First-principles data

Formula	Space group	System	Functional	Volume [Å³ per atom]	experiment
CdHg₃S₄	P3m1, No. 156	-	PBE	26.6	-
Ir (iridium)	-	-0.75% (111) biaxial strain	LDA	13.8	unstrained Ir (Fm-3m): volume 14.15 Å³/atom (diffraction)
stannite CuZn₂GaSe₄	I4̄2m, No. 121	-	r²SCAN	22.3	-
SnO₂ (tin dioxide)	P6₂22, No. 180	-	LDA	21.4	SnO2 (P42/mnm): volume 11.91 Å³/atom (diffraction)
MnCr₂O₄ (manganese chromite)	I4₁md, No. 109	-	LDA	9.9	MnCr2O4 (Fd-3m): volume 10.72 Å³/atom (diffraction)
TiMoN	I41md	-1.6% biaxial strain in the (001) plane	SevenNet-l3i5 (machine-learned potential)	12.0	-
Hf₃ZrCP₃	Amm2, No. 38	-	PET-OMAD-S (machine-learned potential)	16.2	-
In (indium)	Pm3̄m, No. 221	-	SCAN	27.3	In (I4/mmm): volume 26.14 Å³/atom (diffraction)
rhombohedral bismuth selenide	-	at 1.5 GPa	GFN1-xTB (tight binding)	25.0	Bi2Se3 (R-3m) at ambient pressure: volume 28.38 Å³/atom (diffraction)
CuPt-ordered In₂AsSb	R3m, No. 160	-	r²SCAN	31.8	-
NbP (niobium phosphide)	I4₁md, No. 109	-0.8% (100) biaxial strain	PBEsol	15.4	-
In₄GaAlSb₆	Pm, No. 6	-	r²SCAN	33.1	-